Task: estimate the r2SCAN+rVV10 result for triclinic NiO2F2 (P-1, triclinic).
Answer: theoretical smallest direct gap 1.064 eV

Task: estimate the GGA-PBEsol result for trigonal Zr2N2S (P-3m1, trigonal).
Answer: theoretical smallest direct gap 1.562 eV

Q: What does HSE give for trigonal MgZnO2 (P3m1, trigonal) (+3% axial strain in the [0001] direction)?
A: The theoretical smallest direct gap is 3.428 eV.
In the lab, MgZnO2 (alloy, P63mc) shows a band gap of 4.5 eV (film).

Q: What does WC give for orthorhombic tridymite (SiO2) (C222_1, orthorhombic) (under an applied pressure of 3 GPa)?
A: The theoretical smallest direct gap is 5.907 eV.
Measurements on SiO2 (P42/mnm) at ambient pressure find an optical gap of 8.75 eV (single crystal, 290 K, optical absorption threshold).

Q: What does HSE give for rhombohedral AgTaCl6 (R-3, rhombohedral) (under an applied pressure of 1 GPa)?
A: The theoretical smallest direct gap is 3.220 eV.

Q: What does DD-PBE0 give for rhombohedral Pb4SnSe5 (R-3m, rhombohedral)?
A: The theoretical smallest direct gap is 0.329 eV.

Task: estimate the mTASK result for Ca3Ga3Si2TaO14 (P321).
Answer: theoretical smallest direct gap 5.883 eV

Task: estimate the r²SCAN result for Rb3K3TeS2Se3 (R3).
Answer: theoretical smallest direct gap 1.408 eV